DFT results

| crystal | symmetry | theory | result | expt. |
|---|---|---|---|---|
| HgCr2Se4 | Fd-3m | RPBE | calculated band gap 0.00 eV | optical gap 0.44 eV (spinel, 78 K, optical measurements) |
| LaOs4Sb12 | Im-3, cubic | r2SCAN meta-GGA | mean atomic volume 24.2 Å³ per atom | - |
| CsCl-type GdRh | - | PBE0 | characteristic Debye temperature Θ 247 K | Debye temperature 198 K (CsCl type, polycrystal, calorimetric, heat pulse calorimetry) |
| griceite (lithium fluoride) | - | AM05 | elastic stiffness coefficient c33 114 GPa; elastic stiffness coefficient c44 60.3 GPa; elastic stiffness coefficient c66 60.3 GPa | C44 63.64 GPa (NaCl type, single crystal, 298 K) |
| KGaSnSe4 | I222 | B3LYP | formation energy from the elements -0.83 eV per atom | - |
| pentavanadium trisilicide (V5Si3) | I4/mcm, tetragonal | DFT (PBEsol) | total magnetic moment per atom 0.00 μB per atom | - |
| Ta2AlC MAX phase | - | vdW-DF2 | formation energy from the elements -0.42 eV per atom | - |
| MnPd | Pm-3m, cubic | MACE-MPA-0 (a learned potential that was trained on PBE), at its own relaxed structure and not DFT's | formation energy from the elements -0.20 eV per atom | - |
| niobium tin carbide MAX phase | - | r2SCAN, Reuss's bound at 300 K | compression modulus 163 GPa | bulk modulus 180 GPa (211 MAX phase, hexagonal, powder, 300 K, high-pressure synchrotron XRD in DAC) |
| Bi2Hg3S2Cl8 | C2/m | PBE+D3 | mean atomic volume 26.8 Å³ per atom | volume 26.40 Å³/atom (293 K, diffraction) |
| cubic cadmium indium sulfide | - | DFT (PBEsol) | formation energy from the elements -0.64 eV per atom | - |
| YAl2 | Fd-3m | HSE06 hybrid DFT | mean atomic volume 20.3 Å³ per atom | - |
| BaHgSe2 | Pmc21, orthorhombic | r2SCAN+D4 | a-axis lattice constant 4.391 Å; b-axis length 14.981 Å; c-axis lattice parameter 7.648 Å | a = 4.358, b = 14.881, c = 7.59 Å (153 K, diffraction, on the paper's own axes) |
| zirconium dodecaboride (ZrB12) | Fm-3m, cubic | r2SCAN+D4 | isotropic modulus of rigidity 220 GPa; aggregate Young's modulus 506 GPa; polycrystalline Poisson's ratio ν 0.152; elastic stiffness coefficient c11 456 GPa; elastic stiffness coefficient c12 136 GPa; elastic stiffness coefficient c13 136 GPa | C11 443 GPa (low-temperature measurement), C12 129 GPa (low-temperature measurement) |
| L21 Co2FeSi | - | r2SCAN0 | total magnetic moment per atom 1.50 μB per atom | saturation moment per atom 1.492 μB (L2_1 Heusler, 5 K, SQUID magnetometry) |
| lacunar spinel AlV4S8 | F-43m, cubic | B3LYP | mean atomic volume 19.4 Å³ per atom | - |